Calculated properties

compound & space group & case & method & remark & highest optical phonon frequency at Γ [1/cm] & measured \\
\hline
tetragonal sodium bismuth ruthenium oxide NaBiRu₂O₆ & P4mm & - & MACE-MPA-0 (machine-learned potential) & without LO-TO splitting & 692 & - \\
tetragonal sodium aluminum niobium oxide NaAlNb₂O₆ & P4/mmm & - & MACE-MPA-0 (machine-learned potential) & without LO-TO splitting & 663 & - \\
rhombohedral scandium indium gallium oxide Sc₂InGaO₆ & R3 & - & PBE & without LO-TO splitting & 613 & - \\
hexagonal indium telluride InTe & P6₃/mmc & ε = +1.6% along [11-20], all other strain components zero & LDA & without LO-TO splitting & 211 & - \\
ZnSnPSb & Pmm2 & - & PET-OMat-S (machine-learned potential) & without LO-TO splitting & 275 & - \\
hexagonal niobium tungsten sulfide NbWS₄ & P-6m2 & biaxially strained by -1% in the (0001) plane & PBE+D3(BJ) & without LO-TO splitting & 426 & - \\
rock-salt NaH & - & biaxially strained by -1% in the (001) plane & PBE & without LO-TO splitting & 526 & unstrained NaH (Fm-3m): highest zone-centre phonon = 500.3 cm⁻¹ (powder, zone-centre TO phonon) \\
tetragonal CoPtCuNi intermetallic & P4mm & - & PET-OMat-S (machine-learned potential) & without LO-TO splitting & 257 & - \\
hexagonal Gd₂O₃ & P-3m1 & -4.5% [1-100] uniaxial strain & r2SCAN & without LO-TO splitting & 493 & unstrained Gd2O3 (Ia-3): highest zone-centre phonon = 569 cm⁻¹ (powder, Raman) \\
GeMoCSn & Pmm2 & - & PBE & without LO-TO splitting & 581 & - \\
cubic perovskite KSnI3 & Pm-3m & at 6 GPa & r2SCAN & doubtful: the k-mesh, or the interpolation on it, may be too coarse; without LO-TO splitting & 137 & - \\
CdHg5S3Te3 & P3m1 & - & Stillinger-Weber (force field) & without LO-TO splitting & 329 & - \\
trigonal CrLiAsBr & P3m1 & - & PBE & without LO-TO splitting & 312 & - \\
monoclinic PtCu₅ intermetallic & P2/m & - & MACE-MPA-0 (machine-learned potential) & without LO-TO splitting & 237 & - \\
Al3InN4 & Pm-3m & -3% uniaxial strain along [110], other dimensions held & LDA & without LO-TO splitting & 812 & - \\
rhombohedral lithium iron silver oxide LiFe₂AgO₆ & R32 & - & PET-OMat-S (machine-learned potential) & without LO-TO splitting & 509 & - \\
HfMoO5 & C2/m & -1.6% uniaxial strain along [100] & PET-OMat-S (machine-learned potential) & without LO-TO splitting & 913 & - \\
monoclinic SnGeBi₄Se₈ & C2/m & - & rVV10 & without LO-TO splitting & 169 & - \\
orthorhombic Ge₃Si₅ & Amm2 & ε = -2.4% along [010], all other strain components zero & Tersoff (force field) & without LO-TO splitting & 522 & - \\
trigonal indium aluminum phosphide InAl₅P₆ & P3m1 & - & PET-OMAD-S+D3(BJ) (machine-learned potential) & without LO-TO splitting & 478 & - \\
Al2Sc2InGa2N7 & Imm2 & - & PET-OMAD-S (machine-learned potential) & without LO-TO splitting & 716 & - \\
orthorhombic CdSrAsBr & Pmm2 & - & PBEsol & without LO-TO splitting & 217 & - \\
Zn2TiGeO6 & R3 & - & MACE-MPA-0 (machine-learned potential) & without LO-TO splitting & 662 & - \\
monoclinic ZrHfN₂O & Cm & - & MACE-MPA-0 (machine-learned potential) & without LO-TO splitting & 686 & - \\
hexagonal scandium aluminum nitride Sc₅AlN₆ & P-6m2 & - & PBEsol & without LO-TO splitting & 768 & - \\
GaBPSb & Pmm2 & - & PBE & without LO-TO splitting & 687 & - \\
NiAs-type TiS & - & ε = +3% along [11-20], all other strain components zero & vdW-DF-C09 & without LO-TO splitting & 346 & - \\
rhombohedral GeSi₃ & R3m & under an applied pressure of 0.5 GPa & GFN1-xTB (tight binding) & without LO-TO splitting & 448 & Si0.75Ge0.25 (diamond-type random alloy, Fd-3m): highest zone-centre phonon = 502 cm⁻¹ (film, 300 K, Raman scattering) \\
K2BiNbO6 & Pmm2 & - & MACE-MPA-0 (machine-learned potential) & without LO-TO splitting & 666 & - \\
C & - & 2D sheet, both in-plane lattice constants changed by +2.4% & PBEsol & without LO-TO splitting & 1447 & - \\
K2PtBr4 & P4/mmm & - & PBEsol & without LO-TO splitting & 235 & highest zone-centre phonon = 232 cm⁻¹ (vibrational spectroscopy) \\
trigonal Cd₂AsCl & P3m1 & -1% [0001] uniaxial strain & MACE-MPA-0 (machine-learned potential) & doubtful: it relaxed to a cell whose proportions differ from the given one's by over 8%; without LO-TO splitting & 206 & - \\